{"formula": "WReS4", "sg": "P21/m", "case": "at 1 GPa", "xc": "LDA", "D(E) averaged from about 0.4 eV below to about 0.4 eV above EF [states/eV per atom]": 0.335}
{"formula": "TaWSe4", "sg": "P-3m1", "case": "-0.8% [1-100] uniaxial strain", "xc": "PBE+D3(BJ)", "theoretical band gap Eg [eV]": 0.0}
{"formula": "Ga2SeTe2", "case": "nanosheet", "xc": "PBEsol", "mean nearest-neighbour distance [Å]": 2.663, "z_max − z_min of the atomic positions [Å]": 6.580, "unit-cell parameter a [Å]": 3.840, "average of the 6 shortest interatomic distances from the Ga site [Å]": 2.772}
{"formula": "WN", "sg": "Fm-3m", "xc": "SCAN", "D(E) averaged from about 0.2 eV below to about 0.2 eV above EF [states/eV per atom]": 0.660}
{"formula": "NiFe", "sg": "R-3m", "xc": "PBEsol", "D(E) averaged from about 0.2 eV below to about 0.2 eV above EF [states/eV per atom]": 0.896, "mean magnitude of the group velocity on the Fermi surface [10⁵ m/s]": 3.531, "spin polarization near the Fermi level [%]": -46.36, "highest spin moment of any atom [μB]": 2.428, "experimental value": "Fe0.5Ni0.5 (alloy, Fm-3m): ordered moment = 2.54 μB (single crystal, for Fe, 300 K, disordered, neutron scattering)"}
{"formula": "hexagonal diamond Si", "sg": "P6_3/mmc", "case": "+1.6% [0001] uniaxial strain", "xc": "GFN1-xTB (tight binding)", "volume per atom [A^3/atom]": 22, "experimental value": "unstrained Si (Fd-3m): volume = 20.02 Å³/atom (diffraction)"}
{"formula": "Al2SeS", "sg": "P3m1", "case": "(0001) biaxial strain, ε∥ = +4.5%, ε⊥ = 0", "xc": "HSE06@PBE", "theoretical Eg^dir [eV]": 2.287}
{"formula": "Mo2Se3Te", "sg": "Imm2", "xc": "r²SCAN+D3(BJ)", "volume per atom [A^3/atom]": 22}
{"formula": "AlSbO4", "sg": "P3121", "case": "at 6 GPa", "xc": "HSE06", "theoretical band gap Eg [eV]": 4.2}
{"formula": "ZnHgS2", "sg": "P3m1", "xc": "PBE", "ΔHf [eV atom⁻¹]": -0.4}
{"formula": "In3Cu3Sn2", "sg": "Pmm2", "case": "same cell size and shape as Ag3Cu3Sn2", "xc": "PBEsol", "D(E) averaged from about 0.2 eV below to about 0.2 eV above EF [states/eV per atom]": 0.361}
{"formula": "Tl6MnO4", "sg": "P63mc", "xc": "PBE+U", "highest spin moment of any atom [μB]": 4.510}